First-principles data

Crystal & Symmetry & Case & Theory & Remark & Result & measured \\
\hline
MnPd$_2$Li & Fm$\bar{3}$m & - & PBE+D2 & - & DOS near E$_F$ (about ±0.2 eV) 0.284 states/eV per atom; Fermi velocity averaged over the Fermi surface 6.657 10⁵ m/s; electron spin polarization in an energy window around E$_F$ -6.50 %; largest local spin magnetic moment μ$_{spin}$ 3.823 μB & - \\
CdZnW$_2$O$_8$ & P2 & - & PBEsol & doubtful & electron effective mass 1.92 m₀ & - \\
LiYTe$_2$ & R$\bar{3}$m & - & PET-OMat-S (machine-learned potential) & - & isotropic shear modulus μ (Hill approximation) 19.08 GPa; E$_{Hill}$ 47.75 GPa; elastic stiffness c11 67.32 GPa; elastic stiffness c12 18.90 GPa; elastic stiffness c13 17.21 GPa; elastic stiffness c33 49.85 GPa & - \\
cubic perovskite CsCdF3 & Pm-3m & - & HSE06@PBE & - & theoretical E$_g$ 5.22 eV & - \\
K$_3$Fe$_2$Cl$_7$ & I4/mmm & - & PET-OMat-S (machine-learned potential) & - & lowest ω$_{opt}$(Γ) (< 0 if imaginary) 40.61 cm^-1 & - \\
GaAl$_5$Sb$_3$As$_3$ & P3m1 & - & r2SCAN & - & volume per atom 26.1 Å^3/atom & - \\
HoGd$_4$Tl$_3$ & I4/mcm & - & PBE+U & - & volume per atom 30.0 Å^3/atom & - \\
GeSiN2 & R3m & - & PET-MAD-S 1.6+D3(BJ) (machine-learned potential) & - & volume per atom 13.5 Å^3/atom & - \\
Ga$_4$PBi$_2$Sb & I$\bar{4}$2m & +4.5% uniaxial deformation along [001] & PET-MAD-S 1.6 (machine-learned potential) & - & volume per atom 28.4 Å^3/atom & - \\
GaSc$_2$AlB$_2$N$_6$ & Cm & +1% uniaxial deformation along [100] & PET-MAD-S 1.6 (machine-learned potential) & - & volume per atom 10.3 Å^3/atom & - \\
Li8TaO6 & R-3 & - & PET-OMat-S (machine-learned potential) & - & volume per atom 8.9 Å^3/atom & - \\
WMoSe$_2$Te$_2$ & P$\bar{6}$m2 & biaxially strained by -0.75% in the (0001) plane & PBEsol+D3(BJ) & - & theoretical E$_g$ 0.59 eV & - \\
C40 CrSi$_2$ & P6$_2$22 & +2% uniaxial deformation along [0001] & PBEsol & without LO-TO splitting & highest optical phonon frequency at Γ 470 cm^-1 & CrSi2 (P6222): highest zone-centre phonon = 456 cm⁻¹ (the highest Raman-active mode, at 295 K, by Raman spectroscopy, on a single crystal) \\
TiNb$_3$CN$_3$ & P4/mmm & biaxially strained by +2% in the (001) plane & r2SCAN & - & out-of-plane strain normal to (001) -1.182 % & - \\
Ta$_8$C$_5$ & R$\bar{3}$m & +1.5% uniaxial deformation along [0001] & MACE-MPA-0 (machine-learned potential) & - & total energy per atom referenced to zero strain 2.709 meV per atom; applied uniaxial stress (σ > 0 for tension) 4.432 GPa & - \\
pyrochlore Nd$_2$Ir$_2$O$_7$ & - & - & PBE & doubtful: the average over energy may be far from the value at the Fermi level itself, and can even change the other way & DOS near E$_F$ (about ±0.4 eV) 0.921 states/eV per atom; electron spin polarization in an energy window around E$_F$ 54.61 % & - \\
Co$_2$Pt$_2$VGe & P$\bar{6}$m2 & - & MACE-MPA-0 (machine-learned potential) & - & lowest ω$_{opt}$(Γ) (< 0 if imaginary) -26.37 cm^-1 & - \\
ordered TiSi$_{0.875}$Ge$_{0.125}$ & P2/m & +2.4% uniaxial deformation along [100] & AM05 & - & DOS near E$_F$ (about ±0.4 eV) 0.608 states/eV per atom & - \\
AlB$_7$N$_8$ & Cm & under 1 GPa & PBE+D3(BJ) & - & unit-cell edge length a 13.71 angstrom; cell parameter along the b axis 2.564 angstrom; unit-cell parameter c 8.875 angstrom; volumetric mass density 2.423 g/cm³; mean distance to the closest neighbouring atom 1.460 angstrom; shortest N nearest-neighbour distance 1.387 angstrom & - \\
ordered Ba0.5Sr0.5HfO3 & Imm2, no. 44 & - & r2SCAN & - & unit-cell edge length a 5.838 angstrom; cell parameter along the b axis 8.226 angstrom; unit-cell parameter c 5.847 angstrom; volumetric mass density 8.018 g/cm³; mean distance to the closest neighbouring atom 2.191 angstrom; shortest Sr nearest-neighbour distance 2.623 angstrom & - \\
ordered AlAs$_{0.75}$P$_{0.25}$ & P$\bar{4}$3m & - & PET-OMat-S+D3(BJ) (machine-learned potential) & - & Vickers hardness H$_V$ from an empirical formula 6.180 GPa; polycrystalline longitudinal elastic wave velocity v$_l$ 6.185 km s⁻¹; polycrystalline transverse sound velocity 3.462 km s⁻¹; elastic-constant Debye temperature T$_D$ 408.8 K & - \\
YScInN3 & P3m1 & +3% shear strain between [11-20] and [1-100] & r2SCAN & - & hole effective mass (harmonic mean over directions) 0.461 m₀; total energy per atom referenced to zero strain 4.611 meV per atom; stress in shear 3.727 GPa & - \\
InSe & - & nanosheet & CHGNet 0.3.0 (machine-learned potential) & without LO-TO splitting & highest optical phonon frequency at Γ 166 cm^-1 & - \\
NiAuSi$_4$ & P4/mmm & under 6 GPa & PBE & - & unit-cell edge length a 3.840 angstrom; unit-cell parameter c 6.161 angstrom; volumetric mass density 6.727 g/cm³; mean distance to the closest neighbouring atom 2.389 angstrom; shortest Au nearest-neighbour distance 2.581 angstrom; maximum distance from Au to its first-shell neighbors 2.581 angstrom & - \\